r2SCAN+rVV10 predicts that Ca2 N2 Zr1 (P-3m1) has a formation energy of -1.41 eV atom⁻¹.
r2SCAN+rVV10 predicts that NaCu4S4 (P-3m1) has a formation energy of -0.41 eV atom⁻¹.
rev-vdW-DF2 gives I1 Sb1 Se1 (R-3m) a formation energy of -0.30 eV atom⁻¹. As measured, I1 Sb1 Se1 (Pnma) has a formation enthalpy of -22.3 kcal/mol, or -0.322 eV/atom (vapour pressure measurement).
r2SCAN+rVV10 gives F4 O1 Rb1 Ru1 (P21/m) a formation energy of -2.25 eV atom⁻¹.
DFT (PBE) gives Br1 Li4 O4 P1 (P4/nmm) a formation energy of -2.06 eV atom⁻¹.
r2SCAN meta-GGA predicts that Ga2 Rh3 Y1 (P6/mmm) has a formation energy of -0.83 eV atom⁻¹.
r2SCAN meta-GGA gives Sc3CoNi2Bi3 (Imm2) a formation energy of -0.58 eV atom⁻¹.
r2SCAN meta-GGA predicts that B4 Co3 Fe3 Hf2 (P6/mmm) has a formation energy of -0.41 eV atom⁻¹.
r2SCAN meta-GGA gives Pt5Cu4Sb (C2/m) a formation energy of -0.23 eV atom⁻¹.
r2SCAN meta-GGA predicts that Si3B4O12 (Cmc21) has a formation energy of -2.73 eV atom⁻¹.
r2SCAN meta-GGA predicts that Cs1 F6 Sb1 (P-31c) has a formation energy of -2.77 eV atom⁻¹.
r2SCAN meta-GGA predicts that O4 Ti1 V2 (Cmmm) has a formation energy of -2.72 eV atom⁻¹.
r2SCAN+U predicts that Mn1 O4 Ti1 (P-421m) has a formation energy of -2.55 eV atom⁻¹.
DFT (PBE) gives Cs1 Ga1 Li4 O4 (C2221) a formation energy of -1.78 eV atom⁻¹.
DFT (PBE) gives Mg1 S1 (F-43m) a formation energy of -1.43 eV atom⁻¹. As measured, Mg1 S1 (niningerite, Fm-3m) has a formation enthalpy of -348 kJ/mol (298.15 K).
r2SCAN+rVV10 predicts that Cs3TlBr6 (R-3c) has a formation energy of -1.46 eV atom⁻¹.
r2SCAN meta-GGA gives Li1 Ni1 O4 Sb1 (Imma) a formation energy of -1.65 eV atom⁻¹.
r2SCAN+rVV10 gives Cr1 S2 Zn1 (I212121) a formation energy of -0.78 eV atom⁻¹.
LAK gives P2 Sr1 Zn2 (P-3m1) a formation energy of -0.85 eV atom⁻¹.
r2SCAN+rVV10 gives Cs2AuI7 (I4/mmm) a formation energy of -0.77 eV atom⁻¹.
rev-vdW-DF2 gives O4 S5 (I-4) a formation energy of -0.57 eV atom⁻¹.
r2SCAN+U+rVV10 predicts that Cl3 O1 W1 (C2) has a formation energy of -1.31 eV atom⁻¹. In the lab, Cl3 O1 W1 (phase not stated) shows a formation enthalpy of -694.1 kJ/mol (single crystal).
DFT (PBE) predicts that Be1 Fe2 Mn4 Si2 (Amm2) has a formation energy of -0.20 eV atom⁻¹.
r2SCAN+U predicts that F3 Ir2 Mn1 O5 Rh1 (Pmn21) has a formation energy of -1.58 eV atom⁻¹.
DFT (PBE) gives In3 Ni2 Sr1 (P6/mmm) a formation energy of -0.20 eV atom⁻¹.
DFT (PBE) predicts that K3 Nb1 Se4 (P-421c) has a formation energy of -1.12 eV atom⁻¹.
r2SCAN meta-GGA predicts that Au2 Y1 (I4/mmm) has a formation energy of -0.92 eV atom⁻¹. Experimentally, it has a formation enthalpy of -253.8 kJ/mol (high-temperature direct synthesis calorimetry).
r2SCAN meta-GGA gives Os1 Ru1 V1 (Ama2) a formation energy of -0.08 eV atom⁻¹.
r2SCAN meta-GGA predicts that Al1 Tc3 (Fm-3m) has a formation energy of -0.17 eV atom⁻¹.
r2SCAN meta-GGA gives Pb8 S1 Zr1 (P3m1) a formation energy of -0.31 eV atom⁻¹.
DFT (PBE) predicts that Cu1 Os3 Ta6 (R3m) has a formation energy of -0.21 eV atom⁻¹.
r2SCAN meta-GGA gives K2Ti(TeO3)3 (P63/m) a formation energy of -1.71 eV atom⁻¹.